Simulation summary

SCAN gives Ca4H6BrCl in C2/m (+3% uniaxial strain along [010]) a calculated band gap of 2.16 eV.
optPBE-vdW gives TiHf2Zr3Ge2P in Amm2 (Amm2 ordering, 33% unlike pairs) a calculated band gap of 0.00 eV.
HSE06 gives In3Al4AsBi6 in R3m (+0.8% uniaxial strain along [0001]) a calculated band gap of 0.00 eV.
r2SCAN+D3(BJ) predicts that W3MoTe8 in Pm has a calculated band gap of 0.00 eV.
HSE12 predicts that WSi in P2_13 (uniaxial strain ∥ [111]: +4.5%) has a calculated band gap of 0.00 eV.
LDA gives Ga3Ti5 in Cmmm a calculated band gap of 0.00 eV.
HSE06 predicts that Pr2Zr2O5S2 in I4/mmm (at 7.5 GPa) has a calculated band gap of 2.82 eV.
WC gives TaTiBa2O6 in Fm-3m (pressure: 1.5 GPa) a calculated band gap of 0.00 eV.
PBEsol+SOC predicts that UKO3 in Pm-3m (remark: doubtful) has a calculated band gap of 0.00 eV.
HSE03 predicts that W2Sc2BC2 in P1 (-1.6% biaxial strain parallel to (001)) has a calculated band gap of 0.00 eV.
HSE06 gives PdRb2F3Cl in Amm2 (constrained to the K2PdF3Cl lattice) a calculated band gap of 3.40 eV.
vdW-DF-C09 predicts that In3N2Sb in P31m (uniaxial strain ∥ [0001]: +1%) has a calculated band gap of 0.00 eV.
revM11 gives HgBeGeSe4 in I-4 a calculated band gap of 5.95 eV.
GW (G0W0 from HSE06) predicts that zinc-blende CdSe has a calculated band gap of 1.84 eV. As measured, CdSe (F-43m) has a band gap of 1.7 eV (sphalerite, 300 K, direct).
HSE06+D3(BJ) gives MoSSe in P3m1 a calculated band gap of 1.02 eV. Experimentally, MoSSe (Janus 1H monolayer, P3m1) has an optical gap of 1.75 eV (monolayer, 77 K, photoluminescence).
PBEsol predicts that Zn2Pb2STe3 in R3m has a calculated band gap of 0.31 eV.